Within DFT-PBEsol, L12 Ni3In (+2.4% axial strain along [001] at fixed cross-section) is found to have a net spin moment of 0.18 μB per atom. Experiment gives unstrained NiTiO3 (R-3) a saturation moment per atom of 0.446 μB (in a saturating field, 1.5 K, pulsed-field magnetisation). Within SCAN+rVV10, ilmenite nickel titanate in R-3, No. 148 (uniaxial strain ε = -1% along [0001]) (remark: not the ground state) is found to have a net spin moment of 0.40 μB per atom. In the lab, GdFe2 (C15 Laves (MgCu2 type), Fd-3m) shows a saturation moment per atom of 1.2 μB. cubic GdFe2 in F-43m, No. 216 was studied in DFT-r2SCAN, where its net spin moment equals 1.29 μB per atom. Heusler MnRh2Al was studied in r2SCAN+SOC, where its net spin moment equals 1.09 μB per atom. Experimentally, MnGaGe (P4/nmm) has a saturation moment per atom of 0.553 μB (Cu2Sb type). tetragonal MnGaGe in P4/nmm, No. 129 was studied in DFT-r2SCAN, where its net spin moment equals 1.03 μB per atom. perovskite-type SmRh3B was studied in DFT-PBEsol, where its net spin moment equals 0.95 μB per atom. Within PBEsol+SOC, cubic Gd3ScO in Pm-3m, No. 221 (+1.2% equibiaxial strain in (001)) (remark: not the ground state) is found to have a net spin moment of 4.30 μB per atom. Within DFT-r2SCAN, rhombohedral LaCo2Ga in R-3m, No. 166 is found to have a net spin moment of 0.81 μB per atom. Fe2Si in P-3m1 was studied in PBEsol+SOC, where its net spin moment equals 0.67 μB per atom. Within DFT-HSE06, tetragonal Fe3CoSn8 in P422, No. 89 (remark: doubtful: the cell isn't fully relaxed) is found to have a net spin moment of 0.07 μB per atom. CrRh4 in I4/m (-1% uniaxial strain along [100]) was studied in DFT-r2SCAN, where its net spin moment equals 0.35 μB per atom. Within DFT-HSE06, tetragonal Y3Co2Ga in P4/mmm, No. 123 is found to have a net spin moment of 0.25 μB per atom. Within DFT-PBEsol, tetragonal Mn4Fe2AlPb in I4/mmm, No. 139 (remark: doubtful) is found to have a net spin moment of 1.55 μB per atom. cubic HfZrMn4 in F-43m, No. 216 (uniaxial strain ε = -0.5% along [110]) was studied in DFT-PBEsol, where its net spin moment equals 0.45 μB per atom. Within DFT (LDA), monoclinic ReCr5 in P2/m, No. 10 (remark: doubtful: the run may have ended in a false, metastable or unconverged electronic or spin state) is found to have a net spin moment of 0.00 μB per atom. Within DFT-PBEsol, orthorhombic MnPdPt2O6 in Cmmm, No. 65 (remark: not the ground state) is found to have a net spin moment of 0.48 μB per atom.